Calculated properties

HSE06@PBE predicts that HfMoO8Zr2 in P-4m2 has a largest spin moment on one atom of 1.673 μB. PBE+D3(BJ) predicts that cinnabar-type mercury(II) selenide (+0.5% (0001) biaxial strain) has a lattice constant a of 4.306 Å, a lattice constant c of 9.743 Å, a density of 8.904 g/cm³, a mean distance to the nearest neighbour of 2.562 Å, a shortest distance from Se to its first shell of neighbours of 2.562 Å and a longest distance from Se to its first shell of neighbours of 2.562 Å. As measured, unstrained HgSe (F-43m) has a density of 8.25 g/cm³ (300 K). HSE06@PBE gives Al2HfO6Pb in Imm2 (-1% (010) biaxial strain) a calculated smallest direct gap of 4.712 eV. PBEsol predicts that Mg2O3Zn in P-3m1 (+1% (11-20) biaxial strain) has a mean electron effective mass of 0.30 electron masses. PBEsol predicts that CdF4Mg in Cmmm (+0.5% (001) biaxial strain) has a volume of 13.2 Å³ per atom. r2SCAN+rVV10 predicts that Hf2GeSiO8 in Cmm2 has a calculated smallest direct gap of 3.171 eV. r2SCAN+rVV10 predicts that 2H-WSe2 in P63/mmc (remark: without LO-TO splitting) has a highest zone-center phonon frequency of 309 cm⁻¹. In the lab, it shows a highest zone-centre phonon of 310 cm⁻¹ (resonant Raman scattering). r2SCAN gives kalsilite (KAlSiO4) in P63 a lattice constant a of 5.151 Å, a lattice constant c of 8.780 Å, a density of 2.603 g/cm³ and a mean distance to the nearest neighbour of 1.826 Å. As measured, KAlSiO4 (P63) has a = 5.1, c = 8.7 Å (kalsilite) and a density of 2.6 g/cm³ (kalsilite).